Computed values

compound; space group; theory; mean atomic volume [Å3/atom]; expt.
ZrSiO4; Cmmm; MACE-MPA-0 (machine-learned potential); 10.6; ZrSiO4 (I41/amd): volume 10.91 Å³/atom (diffraction)